Calculated properties

Crystal & Space group & Case & experimental value & Functional & Calculated electronic band gap [eV] \\
\hline
NbRhAu & I4mm & - & - & hybrid DFT (HSE06) & 0.00 \\
AlGaO3 & R3c & - & AlGaO3 (alloy, R-3c): band gap 6.45 eV (film, XPS energy-loss onset) & B1WC & 5.73 \\
AlCaSiZn2 & - & (100) slab, ~12 Å thick ({100} of the parent tetragonal lattice), outermost Ca replaced by Ba & - & vdW-DF-cx & 0.00 \\
Ti4Al3 & P63/m & - & - & DFT (r2SCAN) & 0.00 \\
dinickel silicide & Pmmn & (010) surface, 7.5 Å slab & bulk Ni2Si (Pnma): band gap 0 eV (metallic, no gap) & hybrid DFT (HSE06) & 0.00 \\
InIr2Nb2 & P4/mbm & (100) surface, 11.5 Å slab & - & hybrid DFT (HSE06) & 0.00 \\
K2PdTe2 & Immm & (100) surface, 8.0 Å slab & - & hybrid DFT (HSE06) & 0.00 \\
AuMgZn2 & I4/mmm & (100) surface, 10.1 Å slab & - & vdW-DF2 & 0.00 \\